Simulation summary

* Cr₄GaTlC₂ (space group P6̄m2): GGA-PBEsol density ρ 8.960 g cm⁻³, avg. NN distance rNN 2.155 Å, unit-cell edge length a 2.928 Å, c-axis lattice parameter 12.63 Å, mean distance d_avg of the 12 nearest atoms from the Tl site 2.903 Å
* hafnium orthosilicate (space group C2): GGA-PBE density ρ 3.673 g cm⁻³, avg. NN distance rNN 1.757 Å, unit-cell edge length a 9.248 Å, lattice parameter b 5.370 Å, c-axis lattice parameter 9.855 Å, conventional-cell β 91.69 degrees; vs measured: HfSiO4 (hafnon, I41/amd): density 6.97 g/cm³ (calculated from X-ray cell, synthetic)
* RbCd₂AsS (space group I4̄m2): GGA-PBE density ρ 4.174 g cm⁻³, avg. NN distance rNN 2.702 Å, unit-cell edge length a 4.700 Å, c-axis lattice parameter 15.03 Å, mean distance d_avg of the 2 nearest atoms from the S site 2.508 Å
* SiPb (space group I4̄m2): GGA-PBE density ρ 7.924 g cm⁻³, avg. NN distance rNN 2.907 Å, unit-cell edge length a 5.598 Å, c-axis lattice parameter 3.147 Å, mean distance d_avg of the 6 nearest atoms from the Pb site 2.987 Å
* CsGeFI₂ (space group P4/mmm): GGA-PBEsol density ρ 4.920 g cm⁻³, avg. NN distance rNN 2.835 Å, unit-cell edge length a 6.116 Å, c-axis lattice parameter 4.317 Å, mean distance d_avg of the 2 nearest atoms from the F site 2.158 Å
* Sc2Bi2As3Cl3 (space group C2/m): PBE+D3(BJ) density ρ 5.278 g cm⁻³, avg. NN distance rNN 2.659 Å, unit-cell edge length a 18.90 Å, lattice parameter b 3.857 Å, c-axis lattice parameter 7.241 Å, conventional-cell β 90.19 degrees
* CdI2-type platinum diselenide: PBE+D3(BJ) density ρ 9.897 g cm⁻³, avg. NN distance rNN 2.527 Å, unit-cell edge length a 3.772 Å, c-axis lattice parameter 4.808 Å, mean distance d_avg of the 3 nearest atoms from the Se site 2.527 Å; vs measured: density 9.53 g/cm³, a = 3.728, c = 5.081 Å (Cd(OH)2 type, 293 K, X-ray powder diffraction)
* Li7Ag2N3 (space group R-3m): GGA-PBE density ρ 3.589 g cm⁻³, avg. NN distance rNN 2.057 Å, unit-cell edge length a 6.338 Å, c-axis lattice parameter 12.22 Å, mean distance d_avg of the 2 nearest atoms from the Ag site 2.094 Å
* Cu₂SeCl₂ (space group Pmmm): rev-vdW-DF2 density ρ 3.968 g cm⁻³, avg. NN distance rNN 2.253 Å, unit-cell edge length a 3.499 Å, lattice parameter b 3.612 Å, c-axis lattice parameter 9.169 Å, mean distance d_avg of the 2 nearest atoms from the Cl site 2.213 Å
* TiSF₂ (space group P4/mmm): r²SCAN density ρ 2.799 g cm⁻³, avg. NN distance rNN 2.037 Å, unit-cell edge length a 3.889 Å, c-axis lattice parameter 4.626 Å, mean distance d_avg of the 4 nearest atoms from the Ti site 1.944 Å
* K2SeBr6 (space group Fm-3m), +1% uniaxial strain along [110]: DFT-LDA density ρ 4.096 g cm⁻³, avg. NN distance rNN 2.773 Å, minimum distance from Se to its nearest neighbors 2.544 Å, maximum distance from Se to its first-shell neighbors 2.547 Å, mean lateral strain ε_lat -0.304 %
* Sc2Ni2In (space group P4/mbm): GGA-PBE density ρ 6.192 g cm⁻³, avg. NN distance rNN 2.657 Å, unit-cell edge length a 7.224 Å, c-axis lattice parameter 3.311 Å, mean distance d_avg of the 6 nearest atoms from the Sc site 2.700 Å; vs measured: a = 7.168, c = 3.332 Å (X-ray powder diffraction)